Computed values

| crystal | symmetry | case | experimental value | functional | mean atomic volume [A^3/atom] |
|---|---|---|---|---|---|
| YTi$_{2}$Ir$_{2}$ | Fmmm, no. 69 | - | - | rMS-RPBEl | 19.2 |
| NaCl | - | ε$_{biax}$ = +1.6% in the (110) plane | unstrained NaCl (Fm-3m): volume = 22.43 Å³/atom (diffraction) | r²SCAN | 22.3 |
| B4AlSb3As2 | Imm2 | - | - | HSE06 | 17.9 |
| Ni$_{2}$SiO$_{4}$ | Fd$\bar{3}$m, no. 227 | ε$_{biax}$ = -1.6% in the (110) plane | unstrained Ni2SiO4 (Fd-3m): volume = 9.30 Å³/atom (296 K, diffraction) | SevenNet-0 (machine-learned potential) | 9.4 |